First-principles data

rSCAN predicts that orthorhombic lead zirconate titanate 50/50 (Amm2) (remark: doubtful: it includes the strain energy of another functional's geometry) has an E_form of -2.66 eV atom⁻¹.
PBEsol gives rhombohedral manganous oxide (R-3m) ((0001) in-plane biaxial strain of -1%) a net magnetic moment μ of 0.00 μB/atom.
MACE-MPA-0+D3(BJ) (machine-learned potential) gives monoclinic LuScTa2O8 (P2) (-2.25% (001) biaxial strain, out-of-plane dimension fixed) an energy relative to the unstrained structure of 14.41 meV atom⁻¹ and a mean in-plane stress σ∥ (positive = tensile) of -8.802 GPa.
GFN1-xTB (tight binding) gives tetragonal InGa2AlP4 (P-4m2) a V/N of 22.9 Å3/atom.
MACE-MPA-0 (machine-learned potential) predicts that GaAlNSb (Pmm2) (remark: doubtful: it relaxed to a cell whose proportions differ from the given one's by over 8%) has a V/N of 18.5 Å3/atom.
Experiment gives unstrained ZnS (F-43m) a highest zone-centre phonon of 276.9 cm⁻¹ (inelastic neutron scattering at room temperature). CHGNet 0.3.0 (machine-learned potential) gives zinc-blende ZnS (F-43m) ((001) in-plane biaxial strain of -1%) (remark: without LO-TO splitting) a top zone-centre optical mode of 259 1/cm.
In experiments on Ta (Im-3m) at ambient pressure, the density is 16600 kg/m³ (at STP). In experiments on Ta (bcc, Im-3m) at ambient pressure, a = 3.3 Å (298 K). PBE predicts that cubic elemental tantalum (Im-3m) (5 GPa) has a unit cell dimension a of 3.289 Å, a calculated density of 16.90 g/cm3, a mean NN distance of 2.848 Å, a shortest center-to-vertex distance in the Ta coordination polyhedron of 2.848 Å, a longest Ta–X distance (X = first-shell neighbor) of 2.848 Å and a volume change of -2.425 %.
r²SCAN+rVV10 gives monoclinic NbMoTe4 (Cm) a mean bond length between the Te site and its 3 nearest neighbours of 2.759 Å.
LDA gives trigonal BaCa2Bi2 (P-3m1) a calculated direct gap Eg,dir of 1.328 eV.
LDA predicts that ReCl6 (R-3) (-2% uniaxial strain along [0001]) has a net magnetic moment μ of 0.00 μB/atom.
r²SCAN gives tetragonal In3P2Sb (I-4m2) an E_form of -0.29 eV atom⁻¹.
PBEsol predicts that cubic GdPt3 (Pm-3m) (in the GdIr3 lattice) has a net magnetic moment μ of 1.76 μB/atom.
PET-MAD-S 1.6 (machine-learned potential) gives monoclinic WMo2N3 (C2/m) (+5.4% [100]/[010] shear strain) an energy relative to the unstrained structure of 20.19 meV atom⁻¹ and a shear stress of 12.32 GPa.
PBEsol predicts that rhombohedral Hf4ZrN5 (R-3m) (ε_[11-20] = +0.5%, uniaxial) has a mean density of states in a window of roughly ±0.2 eV centred on EF of 0.328 states/eV per atom, an energy relative to the unstrained structure of 0.270 meV atom⁻¹ and a uniaxial stress (+ tensile, − compressive) of 1.673 GPa.
MACE-MPA-0 (machine-learned potential) predicts that tetragonal CoNiAl2 (P4mm) has a minimum optical phonon frequency ω_min at the Γ point (imaginary modes negative) of 148.4 1/cm.
PBEsol gives orthorhombic Fe2PtNi (Pmmm) ((010) in-plane biaxial strain of +0.8%) a net magnetic moment μ of 1.60 μB/atom.
PET-OMAD-S (machine-learned potential) gives monoclinic Sn2ZrGeS4Se4 (C2) (remark: without LO-TO splitting) a top zone-centre optical mode of 377 1/cm.
LAK gives orthorhombic SiGeO4 (Cmmm) a V/N of 8.6 Å3/atom.
PBE0@PBE predicts that monoclinic HfSnSi2O8 (P2) ((010) in-plane biaxial strain of -1%) has a calculated direct gap Eg,dir of 5.915 eV.
PBEsol gives tetragonal HfNb4N5 (I4/mmm) a mean density of states in a window of roughly ±0.2 eV centred on EF of 0.376 states/eV per atom.
LDA predicts that orthorhombic Y3In5N8 (Cmm2) (in the Y3Sc5N8 lattice) has a mean NN distance of 2.269 Å and a mean bond length between the In site and its 6 nearest neighbours of 2.285 Å.
PBEsol gives a free-standing 2D crystal of Cd3ICl5 a mean NN distance of 2.663 Å, a vertical height h between the lowest and highest atoms of 3.236 Å, a unit cell dimension a of 6.721 Å and a mean bond length between the Cd site and its 6 nearest neighbours of 2.685 Å.
PBE predicts that InGa3P3Sb (Pmm2) has a mean density of states in a window of roughly ±0.2 eV centred on EF of 0.020 states/eV per atom.
HSE06@PBE gives a free-standing 2D crystal of Sb2SeTe2 (+1.5% equibiaxial in-plane strain) (remark: doubtful) an EA of 4.61 eV.
PBE predicts that CsNaF2 (R-3m) (+0.5% biaxial strain in the (0001) plane) has an energy relative to the unstrained structure of 0.025 meV atom⁻¹ and a mean in-plane stress σ∥ (positive = tensile) of 0.257 GPa.
LDA predicts that NbMoSSe3 (P3m1) has a calculated energy gap of 0.00 eV.
MS2 gives LaFe2AsN (Cmcm) (+2% biaxial strain in the (100) plane) a mean density of states in a window of roughly ±0.2 eV centred on EF of 0.607 states/eV per atom.
PBEsol predicts that HfCoNiSi2 (I-4m2) (+0.75% shear strain between [100] and [001]) has a mean density of states in a window of roughly ±0.2 eV centred on EF of 0.692 states/eV per atom, a spin polarization near EF of 5.21 %, a largest atomic spin magnetic moment of 0.288 Bohr magnetons, an energy relative to the unstrained structure of 0.254 meV atom⁻¹ and a shear stress of 0.815 GPa.
PBEsol gives orthorhombic CdZnSn4O10 (Amm2) ((010) in-plane biaxial strain of -1%) a V/N of 13.5 Å3/atom.
PBE0 gives Na6SbBi (P-6m2) a calculated direct gap Eg,dir of 1.213 eV.
rev-vdW-DF2 gives monoclinic ScYAl4N6 (Cm) a conduction-band effective mass of 0.80 m_0.
HSE06 gives rhombohedral Co3AlSnS2 (R-3m) (remark: doubtful: the step to a band edge, which was taken from another method's bands, may not hold here) a calculated energy gap of 0.73 eV.